compound  symmetry  case  theory  remark  result  experiment
calcium metaborate(I)  -  -  r2SCAN0  -  volume 10.9 Å³/atom  volume 10.98 Å³/atom (diffraction)
NbMn2Ni9  P4/mmm  -  r2SCAN meta-GGA  -  volume 11.5 Å³/atom  -
Ca4Ni3C5  C2/m  -  r2SCAN meta-GGA  -  density 3.54 g/cm³; energy above competing phases -23 meV/atom; cohesive energy 5.29 eV/atom; states at Fermi level 0.20 per eV per atom  -
Zn3Ga2O6  R3m  -  r2SCAN meta-GGA  -  lattice thermal conductivity along a at 300 K by the Boltzmann equation in r2SCAN 11.01 W/(m K); lattice thermal conductivity along b at 300 K by the Boltzmann equation in r2SCAN 11.01 W/(m K); lattice thermal conductivity along c at 300 K by the Boltzmann equation in r2SCAN 9.31 W/(m K); free path beyond which half of the heat is carried at 300 K by the Boltzmann equation in r2SCAN 27.1 nm; mean lattice thermal conductivity with one isotope of each element at 300 K by the Boltzmann equation in r2SCAN 10.70 W/(m K); share of the heat-carrying phonons' scattering that is by four-phonon collisions at 300 K by the Boltzmann equation in r2SCAN 8.0 %  -
Sc3Ni4Si4  Immm  (121) facet, no spin  r2SCAN+rVV10  -  work function 4.27 eV  -
BaBiO(BO3)  Pnma  -  HSE06 hybrid DFT  -  computed least direct gap 5.11 eV  -
CuPS  Pnma  -  Boltzmann equation in r2SCAN+rVV10  without scattering by electrons  mean lattice thermal conductivity in r2SCAN with dispersion forces at 300 K 11.13 W/(m K)  -
α-CsSb  P212121  -  r2SCAN meta-GGA  -  density 4.38 g/cm³; energy above competing phases -38 meV/atom; cohesive energy 2.23 eV/atom  density 4.58 g/cm³ (X-ray)
Bi2Al4O9  Pbam  temperature: 300  DFT (PBEsol)  -  lattice thermal conductivity in its best direction at 300 K by the Boltzmann equation in PBEsol 6.66 W/(m K); mean lattice thermal conductivity with one isotope of each element at 300 K by the Boltzmann equation in PBEsol 5.82 W/(m K); share of the heat-carrying phonons' scattering that is by four-phonon collisions at 300 K by the Boltzmann equation in PBEsol 10.1 %; free path beyond which half of the heat is carried at 300 K by the Boltzmann equation in PBEsol 55.4 nm; lattice thermal conductivity along a at 300 K by the Boltzmann equation in PBEsol 4.54 W/(m K); lattice thermal conductivity along b at 300 K by the Boltzmann equation in PBEsol 6.17 W/(m K)  -
Sc3TaCo4  P4/mmm  (110) facet  r2SCAN meta-GGA  -  work function 4.11 eV  -
Ta2Se3  P21/m  -  r2SCAN+rVV10  -  formation energy -0.87 eV/atom  -
Cu6FeO8  Fm-3m  -  r2SCAN+U  -  formation energy -0.85 eV/atom  -
CuMnVO4  Cmcm  element: Cu  harmonic phonons (r2SCAN+U, with PBEsol+U's Born charges)  -  root-mean-square displacement of Cu along one axis at 0 K by r2SCAN+U 0.0603 Å; root-mean-square displacement of Cu along one axis at 298 K by r2SCAN+U 0.159 Å  -
kesterite-type CZTSe  -  -  r2SCAN meta-GGA  -  free path beyond which half of the heat is carried at 300 K by the Boltzmann equation in r2SCAN 226.4 nm; share of the heat-carrying phonons' scattering that is by four-phonon collisions at 300 K by the Boltzmann equation in r2SCAN 17.0 %  -
cesium hexafluorogermanate (Cs2GeF6)  Fm-3m  (110) facet  r2SCAN meta-GGA  -  surface energy 0.17 J/m2  -
PaPd12In3  P4/mmm  -  Ziman's formula (on r2SCAN's electron-phonon coupling, with PBEsol's spin-orbit correction)  -  rise of the phonon-limited resistivity with temperature at 300 K in r2SCAN, with any correction for spin-orbit coupling 0.350 % per K  -
tin disulfide (SnS2)  R-3m  -  r2SCAN+rVV10  -  formation energy -0.52 eV/atom  SnS2 (P-3m1): formation enthalpy -154 kJ/mol, or -0.532 eV/atom (298 K)
NaSrHg  Pnma  -  r2SCAN+rVV10  -  shear modulus 9 GPa; Young's modulus 24 GPa  -
ZnTiNb2O8  C2/c  gap: G0W0  derived from HSE06, and from the Bethe-Salpeter equation (on r2SCAN's bands, from G0W0's gap), with any spin-orbit correction  -  photon energy of the first bright exciton, with its try's spin-orbit shift 4.23 eV  -
Dy3Mg8  R-3m  -  r2SCAN meta-GGA  4f moments left out  net magnetic moment 0.00 μB/atom  -
CdGa4As4S  R3m  -  Boltzmann equation in r2SCAN+rVV10  -  share of the lattice thermal conductivity that is tunnelling between modes at 300 K by the Boltzmann equation in r2SCAN 1.00 %; ratio of the best direction's lattice thermal conductivity to the worst's at 300 K by the Boltzmann equation in r2SCAN 2.04; lattice thermal conductivity in its worst direction at 300 K by the Boltzmann equation in r2SCAN 9.05 W/(m K); mean width of the phonons, as a share of their frequency, at 300 K by the Boltzmann equation in r2SCAN 0.70 %; mean lattice thermal conductivity in r2SCAN with dispersion forces at 300 K 15.32 W/(m K)  -
SnSeS  P21/c  temperature: 300, mass of: Sn, mass: 72.6  Boltzmann equation in r2SCAN+rVV10, with Sn's mass set to 72.6  -  share of the lattice thermal conductivity that is tunnelling between modes at 300 K by the Boltzmann equation in r2SCAN, with one element's mass changed 5.51 %; share of the heat-carrying phonons' scattering that is by four-phonon collisions at 300 K by the Boltzmann equation in r2SCAN, with one element's mass changed 17.3 %; free path beyond which half of the heat is carried at 300 K by the Boltzmann equation in r2SCAN, with one element's mass changed 17.2 nm; lattice thermal conductivity along a at 300 K by the Boltzmann equation in r2SCAN, with one element's mass changed 0.83 W/(m K); lattice thermal conductivity along b at 300 K by the Boltzmann equation in r2SCAN, with one element's mass changed 1.17 W/(m K); lattice thermal conductivity along c at 300 K by the Boltzmann equation in r2SCAN, with one element's mass changed 1.97 W/(m K)  -
ScIn3S6  I41/amd  temperature: 300  r2SCAN meta-GGA  -  lattice thermal conductivity in its best direction at 300 K by the Boltzmann equation in r2SCAN 2.27 W/(m K); share of the heat-carrying phonons' scattering that is by four-phonon collisions in r2SCAN at 300 K 7.45 %; free path beyond which half of the heat is carried at 300 K by the Boltzmann equation in r2SCAN 71.3 nm; lattice thermal conductivity along c at 300 K by the Boltzmann equation in r2SCAN 2.27 W/(m K)  -
ordered Mg0.5Zn0.5O  P3m1  temperature: 300, mass of: Mg, mass: 65.4  Boltzmann equation in r2SCAN, with Mg's mass set to 65.4  -  mean lattice thermal conductivity at 300 K by the Boltzmann equation in r2SCAN, with one element's mass changed 49.23 W/(m K); lattice thermal conductivity in its best direction at 300 K by the Boltzmann equation in r2SCAN, with one element's mass changed 50.58 W/(m K); lattice thermal conductivity in its worst direction at 300 K by the Boltzmann equation in r2SCAN, with one element's mass changed 46.53 W/(m K); ratio of the best direction's lattice thermal conductivity to the worst's at 300 K by the Boltzmann equation in r2SCAN, with one element's mass changed 1.09; mean lattice thermal conductivity with one isotope of each element at 300 K by the Boltzmann equation in r2SCAN, with one element's mass changed 55.74 W/(m K); mean width of the phonons, as a share of their frequency, at 300 K by the Boltzmann equation in r2SCAN, with one element's mass changed 0.74 %  -